Simulation summary

When LiMg2Zr in No. 187 is calculated with r2SCAN, the calculated band-gap energy is 0.00 eV.
We ran HSE06 on cubic PbHfO3 in Pm-3m and found that its calculated band-gap energy is 3.50 eV. As measured, PbHfO3 (perovskite, Pbam) has a band gap of 3.4 eV (optical measurement).
When CaMg5Pd2 in No. 38 is calculated with r2SCAN, the calculated band-gap energy is 0.00 eV.
When Re4MnC2 in No. 164 is calculated with r2SCAN, the calculated band-gap energy is 0.00 eV.
We ran r2SCAN on MgGa2Ge2O8 in No. 147 and found that its calculated band-gap energy is 3.21 eV.
We ran HSE06 on TlAsO3 in No. 148 and found that its calculated band-gap energy is 4.24 eV.
When KTlF2 in No. 123 is calculated with optB86b-vdW, the calculated band-gap energy is 2.75 eV.
When Ta3N5 in No. 63 is calculated with HSE06, the calculated band-gap energy is 2.26 eV.
When BaPbLaF7 in No. 44 is calculated with r2SCAN, the calculated band-gap energy is 5.84 eV.
When GaSbO3 in No. 7 is calculated with DD-r2SCANH with spin-orbit coupling, the calculated band-gap energy is 4.20 eV.
We ran GW (G0W0 from r2SCAN) on Li2BaGeSe4 in No. 121 and found that its calculated band-gap energy is 3.03 eV. In the lab, it shows a band gap of 2.4 eV (tetragonal).
When BaCdAsH in No. 156 (start: r²SCAN) is calculated with GW (G0W0 from r2SCAN), the calculated band-gap energy is 1.77 eV.